DFT results

1. orthorhombic calcium chloride [Pnnm, No. 58]: MS2 unit-cell parameter a 6.273 Å, b lattice parameter 6.481 Å, cell parameter along the c axis 4.167 Å; vs experiment: a = 6.24, c = 4.2 Å (on the paper's own axes)
2. Sn₂K₂S₅ [C2/c, No. 15]: DFT-HSE06 calculated smallest direct band-gap energy E_g,dir 2.65 eV
3. orthorhombic SiS2 [Ibam]: r2SCAN+D4 unit-cell parameter a 5.540 Å, b lattice parameter 9.651 Å, cell parameter along the c axis 5.523 Å; vs experiment: a = 5.564 Å (structure determination, on the paper's own axes)
4. cyanospinel potassium tetracyanomercurate: PBE+D3 single-crystal elastic constant C33 21.1 GPa, single-crystal elastic constant C44 1.9 GPa, single-crystal elastic constant C66 1.9 GPa
5. titanium oxybromide (TiOBr) [Pmmn, No. 59]: rVV10 unit-cell parameter a 3.401 Å, b lattice parameter 4.050 Å, cell parameter along the c axis 7.979 Å; vs experiment: a = 3.487, b = 3.787, c = 8.529 Å (diffraction, on the paper's own axes)
6. chromium(III) oxychloride (CrOCl) [Pmmn, No. 59]: HSE06+D3 effective isotropic shear modulus μ 36.2 GPa, isotropic modulus of elasticity E 87.6 GPa, ν_iso 0.210, single-crystal elastic constant C11 200 GPa, single-crystal elastic constant C12 34.9 GPa, single-crystal elastic constant C13 15.1 GPa
7. pyrochlore Os₂KO₆: DFT-r2SCAN formation enthalpy -1.32 eV/atom
8. ZrCuRbSe₃ [Cmcm, No. 63]: rev-vdW-DF2 calculated smallest direct band-gap energy E_g,dir 0.25 eV; vs experiment: band gap 0.95 eV (diffuse reflectance)
9. A15 IrTi₃ [Pm3̄n, No. 223]: SCAN formation enthalpy -0.73 eV/atom
10. hexagonal lutetium manganite [P6₃cm, No. 185]: HSEsol calculated electronic band gap 2.66 eV; vs experiment: band gap 1.1 eV (single crystal, onset of optical conductivity)
11. orthorhombic ZnSiN2 [Pna21]: DFT (LDA) formation enthalpy -1.10 eV/atom
12. Fe₂LuO₄ [R3̄m, No. 166]: r2SCAN+U longitudinal velocity of sound 5.63 km/s, transverse elastic wave velocity 2.50 km/s, Debye temperature T_D 361 K